Calculated properties

Calculations on Sr7SnSb2O2 (I4/mmm) (spin polarization neglected) with r2SCAN meta-GGA yield a formation energy of -1.77 eV atom⁻¹.

Calculations on chalcopyrite AgGaS2 (I-42d) with PBEsol, with HSE06's band energies yield an electron weighted mobility μ_w (mobility × DOS mass^(3/2)) of 41 cm2/V·s and a c-axis electron mobility (tetragonal, trigonal or hexagonal) of 500 cm2/V·s.

Experimentally, HfPt3 (P63/mmc) has a volume of 15.83 Å³/atom (diffraction). With r2SCAN meta-GGA, we obtain for D024 HfPt3 (P63/mmc) an average volume per atom of 16.1 A^3/atom.

Calculations on a (111)-oriented surface of RuIr3 (I4/mmm) with r2SCAN meta-GGA yield a workfunction of 5.02 eV.

Calculations on Zn3Te2Se (Cc) with r²SCAN+rVV10 yield a magnetization M of 0.00 Bohr magnetons per atom.

With r²SCAN+rVV10, we obtain for Sr2SnSe2S2 (Ama2) a formation energy of -1.61 eV atom⁻¹.

Calculations on CaCuF4 (I4/mcm) with r²SCAN+U yield a maximum local magnetic moment of 0.79 μ_B, a magnetization of 0.00 T and an energetic preference for ferromagnetism over the lowest-lying alternative ordering of -1 meV per magnetic atom.

With ensemble Monte Carlo (on r²SCAN's valleys corrected by HSE06), we obtain for CsRbSnS3 (C2/m) an electron drift velocity under an applied field of 100 kV/cm of 0.35 10⁷ cm/s.

Calculations on CuInSeS (I212121) with the Bethe-Salpeter equation for an X-ray absorption spectrum (on r²SCAN's bands) yield a BSE absorption cross-section at the first S K-edge peak of 0.26 Mb.

With HSE06 hybrid DFT, we obtain for barium yttrium oxide (Pnma) a κ_L along the highest-κ_L direction (BTE, HSE06, 300 K) of 8.13 W/mK.

With r2SCAN meta-GGA, we obtain for Ni2PdSi (Cmcm) a line resistivity at 8 nm linewidth and 300 K (square cross-section, r2SCAN with any spin-orbit coupling correction) of 19.8 μΩ cm, an electron transport relaxation time τ_tr at room temperature (Drude model, r2SCAN, incl. any SOC correction) of 19.1 fs, a phonon-limited resistivity at 77 K from the Ziman formula (r2SCAN, including any spin-orbit correction) of 1.70 μΩ cm, a Drude plasma frequency from r2SCAN, SOC-corrected where applicable of 4.80 eV, a (1/ρ)(dρ/dT) of the phonon-limited resistivity at room temperature in r2SCAN with any SOC correction of 0.371 % per K and a r2SCAN electrical resistivity anisotropy ratio (max/min, including any SOC correction) of 1.30.

Calculations on K2NaInSb2 (Cmce) (temperature: 300, mass of: K, mass: 133.0) with Boltzmann equation in the hybrid HSE06, with K's mass set to 133 yield an off-diagonal share of the phonon thermal conductivity at room temperature in an HSE06 BTE calculation with the mass of one atomic species changed of 10.82 %, a relative contribution of four-phonon processes to the scattering of heat-carrying modes at room temperature, from the HSE06 Boltzmann transport equation with the atomic mass of one element modified of 11.7 %, a median mean free path for heat conduction at room temperature from the phonon Boltzmann equation with HSE06 and a modified mass for one element of 28.0 nm, a κ_L along a at room temperature (HSE06 BTE, one element's mass changed) of 1.09 W/mK, a lattice thermal conductivity along the b axis at room temperature from the Boltzmann transport equation in HSE06 with the atomic mass of one element changed of 0.57 W/mK and a lattice thermal conductivity along the c axis at room temperature (BTE, HSE06) with the atomic mass of one element altered of 1.15 W/mK.

Calculations on Zn3TeS2 (Imm2) with r2SCAN meta-GGA yield a bulk elastic modulus of 66 GPa.

With r²SCAN+rVV10, we obtain for the (102) surface of BeZnSn2As4 (I-4) an E_surf of 0.92 J m-2.

With r2SCAN meta-GGA, we obtain for ScHf4N5 (I4/m) an average volume per atom of 11.5 A^3/atom.

With r2SCAN meta-GGA, we obtain for Ag7Te2Br3 (Cmc21) a magnetization M of 0.00 Bohr magnetons per atom.

With r2SCAN meta-GGA, we obtain for GaAl4Sb5 (Imm2) an ε_elec from r2SCAN of 11.02.

Calculations on orthorhombic distrontium germanide (Pnma) with HSE06 hybrid DFT yield a calculated E_g^dir of 0.76 eV.

With a calculation of effective masses (r²SCAN on HSE06's structure, without spin-orbit coupling), we obtain for GaAlP2 (P-4m2) an energy separation between the CBM and the opposite-spin conduction band edge of 0.00 eV, an energy of the next band above the CBM at the same k-point, relative to the CBM of 0.15 eV, a closest approach in energy of the top valence band to the next lower band around the VBM of 0.00 eV, a lowest hole effective mass in any crystal direction of 0.50 mₑ, a largest principal effective mass of holes of 0.53 mₑ and a splitting between the spin-up and spin-down valence band maxima of 0.00 eV.

With r²SCAN+rVV10, we obtain for NdBrF2 (R-3m) a formation energy of -3.76 eV atom⁻¹.

Calculations on Ti2FeSi2 (C2/m) with r2SCAN meta-GGA yield a shear modulus μ of 99 GPa and a Young's modulus of 243 GPa.

With r2SCAN meta-GGA, we obtain for ErFe4Al8 (I4/mmm) a bulk elastic modulus of 121 GPa.

Calculations on Ni3GeS (Pnma) (wavelength: 633, thickness: 10) with r²SCAN+rVV10 yield a minimum plasma frequency over polarization directions of 2.20 eV, an intermediate-to-maximum principal plasma frequency ratio of 0.94, a spectral reflectance at 633 nm of 52 %, a quasi-static Q_LSPR (−ε_1/ε_2) at 633 nm of 0.00, a L* of 77 and an a* of -2.

Calculations on cadmium metagermanate (C2/c) with r²SCAN+rVV10 yield an energy of the next band above the CBM at the same k-point, relative to the CBM of 3.40 eV, a closest approach in energy of the top valence band to the next lower band around the VBM of 0.00 eV, a lowest hole effective mass in any crystal direction of 2.03 mₑ, a largest principal effective mass of holes of 4.60 mₑ, a splitting between the spin-up and spin-down valence band maxima of 0.00 eV and a separation ΔE between the top valence band and the next lower band at the hole band edge of 0.26 eV.

With r²SCAN+rVV10, we obtain for melilite-type Na2LiBe2F7 a bulk elastic modulus of 45 GPa.

Calculations on Ba3WN3 (P63/m) with r2SCAN meta-GGA yield an average volume per atom of 24.6 A^3/atom.

With r2SCAN meta-GGA, we obtain for LiMg2Ag2 (Cmcm) a bulk elastic modulus of 56 GPa.

Calculations on CuRuO4 (Cmmm) (double counting: following, bands: r2scan, kelvin: 600) with r²SCAN+DMFT at 600 K, paramagnetic, with an assumed rate for phonons (remark: with mostly assumed scattering) yield an electrical resistivity at 600 K from dynamical mean-field theory of 65 μΩ cm.

Experiment gives GeSb2Te4 (alloy, R-3m) a thermal conductivity of 1.4 W/(m K) (in the basal plane, 300 K, less the electrons' part, total conductivity less Wiedemann-Franz electronic part) and a thermal conductivity of 0.4 W/(m K) (along c, 300 K, less the electrons' part, total conductivity less Wiedemann-Franz electronic part). Calculations on GST124 (R3m) with r²SCAN+D4 yield a r2SCAN phonon thermal conductivity in the a direction at room temperature from Boltzmann transport theory of 1.78 W/mK, a BTE-calculated b-direction phonon thermal conductivity κ_ph at room temperature in r2SCAN of 1.78 W/mK, a r2SCAN BTE lattice thermal conductivity along c at room temperature of 0.46 W/mK, a four-phonon scattering fraction for heat-carrying modes at room temperature from the Boltzmann transport equation with r2SCAN of 8.2 %, a phonon mean free path at which the normalized cumulative κ_L reaches 0.5 (BTE with r2SCAN, T = 300 K) of 10.2 nm and an average LTC at room temperature excluding isotope scattering, from r2SCAN Boltzmann transport calculations of 1.35 W/mK.

Calculations on the (010) surface of SrAl2O4 (P21) with r²SCAN+rVV10 yield an E_surf of 1.62 J m-2.

With r2SCAN meta-GGA, we obtain for Ca3AlAs3 (Pnma) a calculated E_g^dir of 1.09 eV.

With Boltzmann equation in r²SCAN, we obtain for HgCdSeS (R3m) a fractional contribution of intermode tunnelling to κ_ph at room temperature from the phonon Boltzmann equation in r2SCAN of 6.07 %, a ratio of largest to smallest principal lattice thermal conductivity at room temperature from the phonon Boltzmann equation at the r²SCAN level of 1.80, a 300 K lattice thermal conductivity (LTC) in the lowest-κ direction from r2SCAN Boltzmann transport calculations of 0.74 W/mK, a r2SCAN BTE mode-averaged phonon linewidth normalized by frequency at room temperature of 5.77 % and a mean κ_lat at room temperature obtained by solving the phonon Boltzmann equation with r2SCAN force constants of 1.13 W/mK.